{"formula": "SrZnPF", "sg": "P4/nmm", "xc": "DFT-PBEsol", "calculated energy gap [eV]": 0.8}
{"formula": "ordered Sn₀.₅Ge₀.₅O", "sg": "#129", "case": "-0.75% isotropic strain within the (001) plane", "xc": "HSE06@PBE", "calculated direct band gap [eV]": 2.721}
{"formula": "lead scandium zirconium oxide PbSc₂ZrO₆", "sg": "#121", "xc": "DFT-PBE", "calculated direct band gap [eV]": 2.743}
{"formula": "ordered Sn₀.₂₅Ge₀.₃₇₅Si₀.₃₇₅", "sg": "#156", "case": "P = 8 GPa", "xc": "MS2", "calculated energy gap [eV]": 0.0}
{"formula": "Cr3Si-type Nb₃Pt", "case": "-1.5% isotropic strain within the (111) plane", "xc": "DFT-PBEsol", "volume [Å³/atom]": 17, "observed": "unstrained Nb3Pt (Pm-3n): volume 17.13 Å³/atom (diffraction)"}
{"formula": "HoCoZn4", "sg": "Pmma", "xc": "DFT-PBE", "length of lattice vector a [Å]": 7.433, "b-axis lattice constant [Å]": 3.978, "unit-cell edge length c [Å]": 6.707}
{"formula": "ordered AlTe₀.₂₅Se₀.₅S₀.₂₅", "sg": "#156", "case": "-1.6% strain applied along the [11̄00] axis", "xc": "PBE+D3(BJ)", "volume [Å³/atom]": 25}
{"formula": "intermetallic TaWCo₆", "sg": "#187", "case": "-1% isotropic strain within the (101̄0) plane", "xc": "EAM (force field)", "ΔE vs. the undeformed cell [meV per atom]": -1.598, "mean biaxial stress (tension positive) [GPa]": 1.577}
{"formula": "CaZnO2", "sg": "R3m", "xc": "rigid-ion Morse (force field)", "remark": "without LO-TO splitting", "highest-frequency Γ mode without LO–TO splitting [cm^-1]": 633}
{"formula": "ordered Ge₀.₅Si₀.₅O₂", "sg": "#141", "xc": "DFT-PBEsol", "calculated direct band gap [eV]": 2.141}
{"formula": "ordered TlCl₀.₅I₀.₅", "sg": "#38", "xc": "DFT (LDA)", "E_form [eV/atom]": -1.0}
{"formula": "NaCl-type BaSe", "xc": "HSE06@PBE", "calculated energy gap [eV]": 2.8, "observed": "band gap 3.7 eV"}